## PdPtH6 (R-3)
SevenNet-l3i5 (machine-learned potential) results
remark: without LO-TO splitting
top optical phonon: 1523 cm⁻¹

## Ag1 F2 K1 (P6₃/mmc, No. 194), -3% biaxial strain in the (11-20) plane
LDA (VWN) results
computed band gap: 1.36 eV

## Ir1 Mo2 Zn1 (P4/mmm, No. 123), on the lattice of Fe2IrZn
HSE results
lowest optical phonon at the zone centre (negative if imaginary): 119.2 cm⁻¹

## RuB (P-6m2), +2.4% biaxial strain in the (11-20) plane
HSE results
lowest optical phonon at the zone centre (negative if imaginary): 496.5 cm⁻¹

## Ca2 In1 Zn2 (Immm, No. 71)
rVV10 results
density of states within about 0.2 eV of the Fermi level: 0.516 states/eV per atom

## Pd1 V5 (Cmmm, No. 65), at 1.5 GPa
HSE results
lowest optical phonon at the zone centre (negative if imaginary): 152.8 cm⁻¹

## Hg4SSeTe2 (P-42m)
Stillinger-Weber (force field) results
lowest optical phonon at the zone centre (negative if imaginary): 53.61 cm⁻¹

## As2 Be2 Mg1 (P3̄m1, No. 164)
r²SCAN results
remark: without LO-TO splitting
top optical phonon: 488 cm⁻¹

## Hf1 Pt1 S8 Sn2 (C2/m, No. 12), -1.5% biaxial strain in the (100) plane
r²SCAN results
energy relative to the unstrained cell: 2.535 meV/atom
mean in-plane stress, positive in tension: -1.237 GPa

## dicalcium cuprate (Immm, No. 71)
optB88-vdW results
volume: 12.8 Å³ per atom
experimental value: volume 12.56 Å³/atom (diffraction)

## kotulskite (palladium monotelluride)
N12 results
volume: 20.9 Å³ per atom
experimental value: volume 21.17 Å³/atom (diffraction)

## ZnCd3Zr4Bi4 (I4mm)
r2SCAN+SOC results
density of states within about 0.4 eV of the Fermi level: 0.469 states/eV per atom

## Cu2CdGeS2Se2 (Fmm2), -3.6% biaxial strain in the (001) plane
SCAN+rVV10 results
energy relative to the unstrained cell: 16.31 meV/atom
mean in-plane stress, positive in tension: -3.264 GPa

## Cr2 Mn1 (Cmcm, No. 63), -0.8% biaxial strain in the (010) plane
CHGNet 0.3.0 (machine-learned potential) results
volume: 11.4 Å³ per atom

## MgCd3O4 (P-43m), -1.5% uniaxial strain along [110]
r²SCAN results
energy relative to the unstrained cell: 0.696 meV/atom
uniaxial stress, positive in tension: -0.998 GPa

## Al5 As5 Ga1 Sb1 (P3m1, No. 156)
PET-OMat-S (machine-learned potential) results
shear modulus (Hill average): 37.11 GPa
Young's modulus (Hill average): 92.77 GPa
elastic constant C11: 115.8 GPa
elastic constant C12: 36.56 GPa
elastic constant C13: 31.05 GPa
elastic constant C33: 127.5 GPa